Formula  Space group  Method  Cell volume per atom [Å³/atom]  experiment
C2 Cr2 V1  Cmcm  PBEsol  8.9  volume 9.27 Å³/atom (diffraction)